{"compound": "tetragonal LaFe2C2 (lanthanum iron carbide)", "space_group": "I4/mmm, no. 139", "system": "+4.5% biaxial strain in the (001) plane, other dimensions held", "method": "r2SCAN", "remark": "without LO-TO splitting", "highest-frequency Γ mode without LO–TO splitting [cm^-1]": 547}
{"compound": "TaMoSi", "space_group": "Fmmm", "method": "PBEsol", "remark": "without LO-TO splitting", "highest-frequency Γ mode without LO–TO splitting [cm^-1]": 457}
{"compound": "Nb2MoS5Se", "space_group": "Cm", "method": "r2SCAN+D3(BJ)", "remark": "without LO-TO splitting", "highest-frequency Γ mode without LO–TO splitting [cm^-1]": 405}
{"compound": "monoclinic Mg2Hg4TeSSe4", "space_group": "C2/m, no. 12", "method": "PET-MAD-S 1.6 (machine-learned potential)", "remark": "without LO-TO splitting", "highest-frequency Γ mode without LO–TO splitting [cm^-1]": 250}
{"compound": "orthorhombic Li2Al intermetallic", "space_group": "Cmcm, no. 63", "method": "PBEsol", "remark": "without LO-TO splitting", "highest-frequency Γ mode without LO–TO splitting [cm^-1]": 405}
{"compound": "monoclinic CaN2Cl2", "space_group": "C2/m, no. 12", "method": "vdW-DF-cx", "remark": "without LO-TO splitting", "highest-frequency Γ mode without LO–TO splitting [cm^-1]": 2251}
{"compound": "double perovskite Ca3WO6", "method": "HSE06", "remark": "without LO-TO splitting", "highest-frequency Γ mode without LO–TO splitting [cm^-1]": 830, "experiment": "highest zone-centre phonon 811 cm⁻¹ (powder, Raman)"}
{"compound": "Ti2ZnN", "space_group": "P63/mmc", "method": "HSE06", "remark": "without LO-TO splitting", "highest-frequency Γ mode without LO–TO splitting [cm^-1]": 627}
{"compound": "monoclinic ordered MgLaAuSi1.5Ge0.5", "space_group": "C2, no. 5", "method": "PBEsol", "remark": "without LO-TO splitting", "highest-frequency Γ mode without LO–TO splitting [cm^-1]": 425}
{"compound": "monoclinic InSiTe2S", "space_group": "C2, no. 5", "method": "r2SCAN+D3(BJ)", "remark": "without LO-TO splitting", "highest-frequency Γ mode without LO–TO splitting [cm^-1]": 530}
{"compound": "rhombohedral AgCuF6 (silver copper fluoride)", "space_group": "R-3, no. 148", "system": "+2.4% biaxial strain in the (11-20) plane, other dimensions held", "method": "HSE06", "remark": "without LO-TO splitting", "highest-frequency Γ mode without LO–TO splitting [cm^-1]": 546}
{"compound": "rhombohedral BaMgPdCd intermetallic", "space_group": "R3m, no. 160", "method": "LDA", "remark": "without LO-TO splitting", "highest-frequency Γ mode without LO–TO splitting [cm^-1]": 269}
{"compound": "tetragonal K3VO4 (potassium vanadium oxide)", "space_group": "I-42m, no. 121", "system": "-2% biaxial strain in the (001) plane", "method": "r2SCAN", "remark": "without LO-TO splitting", "highest-frequency Γ mode without LO–TO splitting [cm^-1]": 833}
{"compound": "Heusler MnNi2Sb", "space_group": "Fm-3m", "method": "PBEsol", "remark": "without LO-TO splitting", "highest-frequency Γ mode without LO–TO splitting [cm^-1]": 205}
{"compound": "In4AlPAs4", "space_group": "R3m", "method": "PBEsol0", "remark": "without LO-TO splitting", "highest-frequency Γ mode without LO–TO splitting [cm^-1]": 373}
{"compound": "cubic VPt3 intermetallic", "space_group": "Pm-3m, no. 221", "system": "+1% uniaxial strain along [111]", "method": "PBEsol", "remark": "without LO-TO splitting", "highest-frequency Γ mode without LO–TO splitting [cm^-1]": 187}
{"compound": "MgY2Ag", "space_group": "P4mm", "method": "PET-OMat-S (machine-learned potential)", "remark": "without LO-TO splitting", "highest-frequency Γ mode without LO–TO splitting [cm^-1]": 228}
{"compound": "monoclinic BiSBr", "space_group": "P2_1/m, no. 11", "system": "-1.6% biaxial strain in the (100) plane", "method": "HSE06+D3", "remark": "without LO-TO splitting", "highest-frequency Γ mode without LO–TO splitting [cm^-1]": 272, "experiment": "unstrained BiSBr (Pnma): highest zone-centre phonon 286.7 cm⁻¹ (Raman spectroscopy)"}
{"compound": "rhombohedral Cd2HgBe2S5 (cadmium mercury beryllium sulfide)", "space_group": "R3m, no. 160", "method": "HSE06", "remark": "without LO-TO splitting", "highest-frequency Γ mode without LO–TO splitting [cm^-1]": 643}
{"compound": "ZnSiN2", "space_group": "I-42d", "method": "BEEF-vdW", "remark": "without LO-TO splitting", "highest-frequency Γ mode without LO–TO splitting [cm^-1]": 861}
{"compound": "Ag6TeSe6", "space_group": "R-3m", "method": "PBEsol", "remark": "without LO-TO splitting", "highest-frequency Γ mode without LO–TO splitting [cm^-1]": 208}
{"compound": "BaPt3Ge2", "space_group": "P6/mmm", "method": "PBEsol", "remark": "without LO-TO splitting", "highest-frequency Γ mode without LO–TO splitting [cm^-1]": 214}
{"compound": "monoclinic Ag2HgGeSe3Te", "space_group": "Cm, no. 8", "system": "at 1 GPa", "method": "r2SCAN", "remark": "without LO-TO splitting", "highest-frequency Γ mode without LO–TO splitting [cm^-1]": 270}
{"compound": "tetragonal MnFeAl2 intermetallic", "space_group": "P4/mmm, no. 123", "system": "-1% biaxial strain in the (100) plane", "method": "PBEsol", "remark": "without LO-TO splitting", "highest-frequency Γ mode without LO–TO splitting [cm^-1]": 359}